First-principles data

Task: estimate the PBEsol result for Mo2GaC (space group C2/m) (remark: doubtful: it relaxed to a cell whose proportions differ from the given one's by over 8%).
Answer: minimum optical phonon frequency ω_min at the Γ point (imaginary modes negative) 73.01 cm⁻¹

Task: estimate the PBEsol result for wurtzite mercury sulfide (space group #186).
Answer: minimum optical phonon frequency ω_min at the Γ point (imaginary modes negative) 24.51 cm⁻¹ and κL,c(300 K) 1.951 W/m·K

Task: estimate the r2SCAN result for In2GaAlSb3As (space group #1) ((001) plane strained biaxially by +2%).
Answer: minimum optical phonon frequency ω_min at the Γ point (imaginary modes negative) 53.49 cm⁻¹

Q: What does Stillinger-Weber (force field) give for Cd3HgZn2S6 (space group P3m1)?
A: The minimum optical phonon frequency ω_min at the Γ point (imaginary modes negative) is 36.17 cm⁻¹.

Q: What does r²SCAN+D3(BJ) give for Ti2Mo2S5Se3 (space group #156) (sheared by +3.38% between the [11-20] and [1-100] axes)?
A: The minimum optical phonon frequency ω_min at the Γ point (imaginary modes negative) is 16.17 cm⁻¹.

Q: What does r2SCAN give for Ba4SiGeS4Se4 (space group Pm) (-1.5% uniaxial strain along [010])?
A: The minimum optical phonon frequency ω_min at the Γ point (imaginary modes negative) is 49.67 cm⁻¹, the ⟨ε∞⟩ is 4.842 and the directionally averaged long-wavelength refractive index is 2.200.

Q: What does PET-MAD-S 1.6 (machine-learned potential) give for RaMg2TeS2 (space group #71)?
A: The minimum optical phonon frequency ω_min at the Γ point (imaginary modes negative) is 34.26 cm⁻¹.

Q: What does PBEsol give for 15R-silicon carbide (at p = 10 GPa)?
A: The minimum optical phonon frequency ω_min at the Γ point (imaginary modes negative) is 161.3 cm⁻¹, the ⟨ε∞⟩ is 7.088, the directionally averaged long-wavelength refractive index is 2.662 and the double refraction (ne − no) is 0.053.
Experimentally, SiC (15-layer polytype, R3m) has a size of the birefringence of 0.0474 (doped, at 584 nm, interference fringes in a prism). Experimentally, SiC (15R, R3m) at ambient pressure has an electronic permittivity of 6.52 (in the basal plane, 300 K) and a refractive index of 2.7081 (at 467 nm, in the basal plane, prism minimum deflection).

Task: estimate the r2SCAN result for Hg2Zn5S5Te2 (space group R3m).
Answer: minimum optical phonon frequency ω_min at the Γ point (imaginary modes negative) 20.37 cm⁻¹

Q: What does PBEsol give for CSe2 (carbon diselenide) (space group #20)?
A: The minimum optical phonon frequency ω_min at the Γ point (imaginary modes negative) is -56.15 cm⁻¹.

Task: estimate the SG4 result for Hf2ZrRh (space group P4/mmm) (+1.6% uniaxial strain along [110], other dimensions held).
Answer: minimum optical phonon frequency ω_min at the Γ point (imaginary modes negative) 77.62 cm⁻¹

Task: estimate the r2SCAN result for In2BNP2 (space group #8) (under uniaxial strain of -1.5% in the [001] direction).
Answer: minimum optical phonon frequency ω_min at the Γ point (imaginary modes negative) 78.99 cm⁻¹

Task: estimate the PBEsol result for Al4NAs2Sb (space group I-4).
Answer: minimum optical phonon frequency ω_min at the Γ point (imaginary modes negative) 95.08 cm⁻¹

Q: What does SevenNet-0 (machine-learned potential) give for CoAlSi (space group #11)?
A: The minimum optical phonon frequency ω_min at the Γ point (imaginary modes negative) is 123.1 cm⁻¹.

Task: estimate the PBEsol result for Al2CO (space group R-3m) (+3% biaxial strain in the (11-20) plane, other dimensions held).
Answer: minimum optical phonon frequency ω_min at the Γ point (imaginary modes negative) 132.5 cm⁻¹

Q: What does HSE06 give for LaCuSb (space group P-6m2)?
A: The minimum optical phonon frequency ω_min at the Γ point (imaginary modes negative) is 62.39 cm⁻¹.

Task: estimate the PBEsol result for In7PAs6 (space group #160) (at p = 6 GPa).
Answer: minimum optical phonon frequency ω_min at the Γ point (imaginary modes negative) 22.94 cm⁻¹

Q: What does r2SCAN give for Ca2ZnGa (space group #225)?
A: The minimum optical phonon frequency ω_min at the Γ point (imaginary modes negative) is 73.23 cm⁻¹.

Task: estimate the HSE06 result for Ca6InGaO2 (space group #225).
Answer: minimum optical phonon frequency ω_min at the Γ point (imaginary modes negative) 52.66 cm⁻¹

Task: estimate the PET-OMAD-S (machine-learned potential) result for SnSi4Ge2C (space group Pm) (+1% biaxial strain in the (001) plane).
Answer: minimum optical phonon frequency ω_min at the Γ point (imaginary modes negative) 65.31 cm⁻¹

Task: estimate the r2SCAN result for V2Ir3Sn (space group #123).
Answer: minimum optical phonon frequency ω_min at the Γ point (imaginary modes negative) 43.15 cm⁻¹

Task: estimate the r2SCAN result for InAl2N3 (space group Cc).
Answer: minimum optical phonon frequency ω_min at the Γ point (imaginary modes negative) 121.4 cm⁻¹, ⟨ε∞⟩ 5.114 and directionally averaged long-wavelength refractive index 2.261

Q: What does r2SCAN give for SiGe (space group #4) (under uniaxial strain of -2% in the [100] direction)?
A: The minimum optical phonon frequency ω_min at the Γ point (imaginary modes negative) is 74.48 cm⁻¹, the ⟨ε∞⟩ is 21.36 and the directionally averaged long-wavelength refractive index is 4.621.

Task: estimate the PET-MAD-S 1.6 (machine-learned potential) result for PtGaAgZn (space group #99).
Answer: minimum optical phonon frequency ω_min at the Γ point (imaginary modes negative) 52.82 cm⁻¹

Q: What does PET-OMat-S (machine-learned potential) give for Ca3Sn (space group #221)?
A: The minimum optical phonon frequency ω_min at the Γ point (imaginary modes negative) is 86.49 cm⁻¹.

Q: What does r2SCAN give for LiCuGa2Se4 (space group #82) (under uniaxial strain of -0.75% in the [110] direction)?
A: The minimum optical phonon frequency ω_min at the Γ point (imaginary modes negative) is 68.39 cm⁻¹, the ⟨ε∞⟩ is 7.118 and the directionally averaged long-wavelength refractive index is 2.668.

Q: What does PBEsol give for KRbH2F4 (space group #97) (at p = 2 GPa)?
A: The minimum optical phonon frequency ω_min at the Γ point (imaginary modes negative) is 76.56 cm⁻¹, the ⟨ε∞⟩ is 2.019, the directionally averaged long-wavelength refractive index is 1.421 and the double refraction (ne − no) is -0.018.

Task: estimate the HISS result for PtAg3 (space group #12).
Answer: minimum optical phonon frequency ω_min at the Γ point (imaginary modes negative) 75.77 cm⁻¹

Q: What does r2SCAN give for wurtzite-stannite Cu2CdSiS4 (under uniaxial strain of +1.5% in the [010] direction)?
A: The minimum optical phonon frequency ω_min at the Γ point (imaginary modes negative) is 52.29 cm⁻¹, the ⟨ε∞⟩ is 6.714 and the directionally averaged long-wavelength refractive index is 2.591.

Q: What does SevenNet-0 (machine-learned potential) give for Sc3O (space group #167)?
A: The minimum optical phonon frequency ω_min at the Γ point (imaginary modes negative) is 69.97 cm⁻¹.

Q: What does PBEsol give for GaAl2B2As5 (space group R3m)?
A: The minimum optical phonon frequency ω_min at the Γ point (imaginary modes negative) is 49.61 cm⁻¹, the mean κ_lat (T = 300 K) is 23.12 W/m·K, the phonon thermal conductivity perpendicular to the c-axis at room temperature is 27.39 W/m·K and the Tr(κL)/3 at room temperature with zero isotopic mass variance is 23.50 W/m·K.

Task: estimate the HSE06 result for Cu6BSn2 (space group #225).
Answer: minimum optical phonon frequency ω_min at the Γ point (imaginary modes negative) 53.22 cm⁻¹